First-principles data

Calculations on rhombohedral Ir1 Ru6 (R-3m, No. 166) with r2SCAN meta-GGA yield an atomic volume of 13.6 Å3/atom.
With r2SCAN meta-GGA, we obtain for rhombohedral Cd5 Hg2 Se7 (R3m, No. 160) an atomic volume of 29.1 Å3/atom.
Calculations on Fe5PdNi6 (Cmmm) (-4.5% uniaxial strain along [100], other dimensions held) with GGA-PBEsol yield a net magnetization of 1.39 μB/atom.
With HSE06+D3, we obtain for triclinic C3H5NS2 (P-1, No. 2) (at 3 GPa) a lattice constant a of 5.149 Å, a b-axis lattice constant of 6.106 Å, a unit-cell parameter c of 7.273 Å, a mass density of 1.859 g/cm³, an average nearest-neighbor distance of 1.208 Å and a distance from sulfur to the closest atom in its first coordination shell of 1.662 Å. When C3H5NS2 (P-1) is measured, a = 5.484, b = 6.5, c = 7.676 Å (single crystal, 150 K, single-crystal diffraction, on the paper's own axes).
Calculations on Gd3S2F4 (I4/mmm) (+3% uniaxial strain along [001], other dimensions held) with GGA-PBEsol yield a spin polarization around the Fermi energy of -97.96 %, a maximum atom-resolved spin moment of 6.772 μB, an E_strain of 6.381 meV/atom and a uniaxial normal stress (compression negative) of 4.016 GPa.
Calculations on MnNiGe (P63/mmc) with r2SCAN meta-GGA yield an electronic density of states near the Fermi level (within about 0.2 eV) of 0.525 states/eV per atom, a spin polarization around the Fermi energy of -30.43 % and a maximum atom-resolved spin moment of 3.849 μB.
With r2SCAN meta-GGA, we obtain for trigonal Ba3 Ga3 O14 Sb1 Si2 (P321, No. 150) an atomic volume of 14.2 Å3/atom.
Calculations on Ba6Re2N6O (R-3) with MS-PBEl yield a net magnetization of 0.00 μB/atom.
With r2SCAN meta-GGA, we obtain for monoclinic As4 Ca1 Ga2 Sr2 (C2/m, No. 12) a distance from calcium to the closest atom in its first coordination shell of 2.971 Å and a largest Ca–ligand distance in the first coordination shell of 3.369 Å.
With HSE06 hybrid DFT, we obtain for trigonal Be7 Hg1 S6 Se2 (P3m1, No. 156) a theoretical direct band gap of 2.093 eV and a median optical transition energy of 8.004 eV.
With GGA-PBEsol, we obtain for monoclinic Cd1 O4 Sn1 Zn2 (P2/m, No. 10) a ΔEf of -1.08 eV atom⁻¹.
With r2SCAN meta-GGA, we obtain for cubic Rh7 Ti1 (Fm-3m, No. 225) (remark: doubtful: the k-mesh, or the interpolation on it, may be too coarse) an electronic density of states near the Fermi level (within about 0.2 eV) of 0.838 states/eV per atom.
With revTPSS, we obtain for cubic Au4 Ca1 Sn1 (F-43m, No. 216) an atomic volume of 20.2 Å3/atom.
With r2SCAN meta-GGA, we obtain for rhombohedral C1 Si1 Ti1 W1 (R3m, No. 160) (-2.4% biaxial strain in the (0001) plane) a lattice constant a of 3.001 Å, a unit-cell parameter c of 19.71 Å, a mass density of 8.809 g/cm³, an average nearest-neighbor distance of 2.242 Å, a distance from titanium to the closest atom in its first coordination shell of 2.076 Å and a largest Ti–ligand distance in the first coordination shell of 2.076 Å.
Calculations on tetragonal B1 C1 Cr4 (I422, No. 97) with MACE-MPA-0 (machine-learned potential) yield a ΔEf of -0.21 eV atom⁻¹.
Calculations on cubic As1 O6 Pb1 Sb1 Sr1 (F-43m, No. 216) with GGA-PBEsol yield a lowest zone-center optical phonon frequency (negative if imaginary) of -149.9 1/cm, an average high-frequency dielectric constant of 9.035, an orientationally averaged refractive index in the long-wavelength limit of 3.006 and a double refraction (ne − no) of 0.000.
Calculations on triclinic ordered CdSi0.5Ge0.5P1.5Sb0.5 (P1, No. 1) (on the lattice of Cd2SiGeP3As) with HSE06 hybrid DFT yield a theoretical direct band gap of 1.380 eV.
Calculations on trigonal Hf3 Mo1 S5 Te3 (P3m1, No. 156) with optB88-vdW yield an atomic volume of 24.5 Å3/atom.
With PET-MAD-S 1.6 (machine-learned potential), we obtain for ScInB2N4 (P4/mmm) a polycrystalline shear modulus in the Voigt-Reuss-Hill approximation of 125.1 GPa, a Young's modulus (Voigt–Reuss–Hill average) of 312.5 GPa, a C11 of 334.6 GPa, a C12 of 138.2 GPa, a C13 of 143.3 GPa and a C33 of 345.5 GPa.
With r2SCAN meta-GGA, we obtain for orthorhombic Nb11 W1 (Immm, No. 71) (-1.5% uniaxial strain along [010]) a largest W–ligand distance in the first coordination shell of 2.849 Å and an average lateral strain of 0.697 %.
With r2SCAN meta-GGA, we obtain for orthorhombic La1 Ni1 Ti1 (Pnma, No. 62) a Debye temperature from elastic wave velocities of 205.1 K.
Calculations on trigonal Al2 Cd1 O6 Sn1 (P-3m1, No. 164) with MACE-MPA-0+D3(BJ) (machine-learned potential) yield a ΔEf of -2.24 eV atom⁻¹.
Calculations on NbMoSi2C4 (P3m1) (P3m1 order with 10% unlike pairs) with HSE06 hybrid DFT (remark: doubtful: it includes the strain energy of another functional's geometry) yield a ΔEf of 0.12 eV atom⁻¹.
Calculations on Cu3AsS4 (P-43m) (+3% uniaxial strain along [001]) with GGA-PBEsol yield an atomic volume of 18.0 Å3/atom. In the lab, unstrained Cu3AsS4 (Pmn21) shows a volume of 18.27 Å³/atom (diffraction).